DFT results

At the DFT (PBEsol) level, tetragonal ZnV2O4 (+2% biaxial strain in the (100) plane) shows a V/N of 10.5 Å³ per atom. In the lab, unstrained ZnV2O4 (Fd-3m) shows a volume of 10.62 Å³/atom (diffraction).
At the PET-OMat-S (machine-learned potential) level, PdSn (space group P2_1/m, monoclinic) shows a V/N of 19.5 Å³ per atom. When PdSn (Pnma) is measured, the volume is 18.74 Å³/atom (diffraction).
At the PET-OMat-S (machine-learned potential) level, Mn2C (space group P6_3/mmc, hexagonal) shows a V/N of 8.9 Å³ per atom.
According to DFT (r2SCAN), MoWN2 (space group P-6m2, hexagonal) (at 20 GPa) has a V/N of 9.7 Å³ per atom.
According to DFT (PBE), MnFeNiB (space group I-4) has a V/N of 9.4 Å³ per atom.
According to vdW-DF3-opt2, Zr2NiSbP (space group P6_3/mmc, hexagonal) has a V/N of 18.3 Å³ per atom.
According to r²SCAN+D3(BJ)-ATM, Al2TaC2 (space group C2/c, monoclinic) has a V/N of 11.6 Å³ per atom.
According to DFT (PBEsol), La3In3Si (space group Imm2, orthorhombic) has a V/N of 28.6 Å³ per atom.
According to SevenNet-l3i5 (machine-learned potential), ScMo2B6 (space group P6/mmm, hexagonal) has a V/N of 9.1 Å³ per atom.
According to rVV10, C4H6AuF6N2P (space group Pa-3, cubic) (+1% uniaxial strain along [110]) has a V/N of 11.5 Å³ per atom. In the lab, unstrained C4H6AuF6N2P (Pa-3) shows a volume of 11.80 Å³/atom (90 K, diffraction).
According to DFT (r2SCAN), OsTlBr6 (space group R-3m, rhombohedral) (-1.5% uniaxial strain along [11-20]) has a V/N of 32.1 Å³ per atom.
According to DFT (PBEsol), SrTa2O6 (space group C2/m) (+1% biaxial strain in the (100) plane) has a V/N of 14.8 Å³ per atom. Experimentally, unstrained SrTa2O6 (Pnma) has a volume of 13.12 Å³/atom (diffraction).
According to DFT (r2SCAN), B2Al2NP3 (space group P3m1, trigonal) (-1% uniaxial strain along [11-20]) has a V/N of 13.4 Å³ per atom.
According to r²SCAN+D3(BJ)-ATM, La2Cu2AlGa5 (space group Amm2, orthorhombic) has a V/N of 18.9 Å³ per atom.
According to AM05, Hf2TaNbCr8 (space group P-4m2) has a V/N of 13.8 Å³ per atom.
At the MACE-MPA-0 (machine-learned potential) level, TiNbRh2Cu (space group Ama2, orthorhombic) shows a V/N of 15.7 Å³ per atom.
According to vdW-DF, 6H-zinc sulphide (-2% biaxial strain in the (10-10) plane) has a V/N of 21.2 Å³ per atom. Experimentally, unstrained ZnS (4-layer polytype, P63mc) has a volume of 19.81 Å³/atom (diffraction).
According to DFT (PBEsol), Fe7Co2Al3 (space group Cm) has a V/N of 11.3 Å³ per atom.
According to MACE-MPA-0 (machine-learned potential), Fe6Co (space group R-3m) (at 3 GPa) has a V/N of 11.7 Å³ per atom.
At the DFT (r2SCAN) level, YPt3Ge (space group P4mm, tetragonal) shows a V/N of 18.6 Å³ per atom.
At the DFT (r2SCAN) level, CsHBr2 (space group I4/mcm, tetragonal) shows a V/N of 35.0 Å³ per atom.
At the DFT (PBEsol) level, MoRu4Al3 (space group Cmmm, orthorhombic) (Cmmm order with 33% unlike pairs) (remark: doubtful: it relaxed to a cell whose proportions differ from the given one's by over 8%) shows a V/N of 13.5 Å³ per atom.
According to PET-OMat-S (machine-learned potential), Au2Cu2SnBi (space group Cmcm, orthorhombic) has a V/N of 19.7 Å³ per atom.
According to DFT (PBEsol), BaCdPt (space group P4/nmm, tetragonal) has a V/N of 26.1 Å³ per atom.